Benchmark for CePt2 (Fd-3m)

Lattice constant a: calculated: BLYP 7.948 Å; r²SCAN+D4 7.737 Å; r2SCAN meta-GGA 7.761 Å; RPBE 7.827 Å; DFT (PBEsol) 7.646 Å; revTPSS 7.67 Å; DFT-LDA 7.596 Å; DFT (PBE) 7.767 Å; PBE0 7.767 Å; revPBE 7.811 Å; MS2 7.683 Å; PBE+D3 7.678 Å; vdW-DF3-opt2 7.713 Å; HSE06 hybrid DFT 7.761 Å | measured: 7.71 Å (Cu2Mg type (C15)); 7.723 Å (C15 Cu2Mg type); 7.73 Å (polycrystal, X-ray diffraction)